Calculated properties

Zn2Ga2O5 (zinc gallium oxide) (space group #194)
functional: PBEsol
calculated Eg (direct): 1.143 eV

MgSb2O6 (space group Cmmm)
functional: HSE06
calculated Eg (direct): 2.158 eV
experiment: MgSb2O6 (P42/mnm): optical gap = 4.05 eV (the middle of three measurements from 3.86 to 4.3 eV, at an unstated temperature)

rutile (O2Ti), +1.5% equibiaxial strain in (100)
functional: PBE
calculated Eg (direct): 1.851 eV
experiment: unstrained O2Ti (rutile, P42/mnm): smallest direct gap = 3.2 eV

RbKTiCl6 (space group F-43m), +1% uniaxial strain along [001]
functional: HSE06
calculated Eg (direct): 3.454 eV